DFT results

* CN in Pnnm, (010)-plane biaxial strain: -4.5%: PBEsol (remark: without LO-TO splitting) top zone-centre optical mode 1473 cm⁻¹ [observed: unstrained CN (Pbca): highest zone-centre phonon 2340 cm⁻¹ (20 K, Raman spectroscopy)]
* MnPd$_5$ in P$\bar{6}$2m, +4.5% [1$\bar{1}$00]/[11$\bar{2}$0] shear strain: PBEsol (remark: not the ground state; doubtful: the differences between the cells may be largely numerical noise or rounding; without LO-TO splitting) top zone-centre optical mode 225 cm⁻¹
* MgSn$_2$Sb$_2$ in Cmc2$_1$: r2SCAN (remark: without LO-TO splitting) top zone-centre optical mode 209 cm⁻¹
* YFe$_2$Si$_2$ in I4/mmm: vdW-DF3-opt2 (remark: without LO-TO splitting) top zone-centre optical mode 428 cm⁻¹
* LiAgPb2I6 in R3: MACE-MPA-0 (machine-learned potential) (remark: without LO-TO splitting) top zone-centre optical mode 138 cm⁻¹
* SO3 in P21/c, +1% biaxial strain in the (010) plane: rVV10 (remark: without LO-TO splitting) top zone-centre optical mode 1428 cm⁻¹
* epsilon-iron, +2.25% [0001]/[1$\bar{1}$00] shear strain: HSE06 (remark: without LO-TO splitting) top zone-centre optical mode 343 cm⁻¹
* BiSeBr (bismuth selenobromide) in P2$_1$/m, +2.25% [010]/[100] shear strain: rVV10 (remark: without LO-TO splitting) top zone-centre optical mode 171 cm⁻¹ [observed: BiSeBr (Pnma): highest zone-centre phonon 180 cm⁻¹ (film, Raman)]
* wurtzite magnesium selenide in P6$_3$mc: PBEsol (remark: without LO-TO splitting) top zone-centre optical mode 289 cm⁻¹
* AlNbO$_4$ (aluminum niobate) in F$\bar{4}$3m: r2SCAN (remark: without LO-TO splitting) top zone-centre optical mode 1042 cm⁻¹
* Al$_3$AsSb$_2$ in Imm2, under 4.5 GPa: PBEsol (remark: without LO-TO splitting) top zone-centre optical mode 374 cm⁻¹
* Sn$_3$Ge$_4$C in P3m1, under 6 GPa: PBEsol (remark: without LO-TO splitting) top zone-centre optical mode 599 cm⁻¹